Compound, Symmetry, lab value, Method, Average volume per atom [Å³/atom]
AgBi2S3Cl, P2_1/m, volume = 23.39 Å³/atom (diffraction), DFT-r2SCAN, 23.6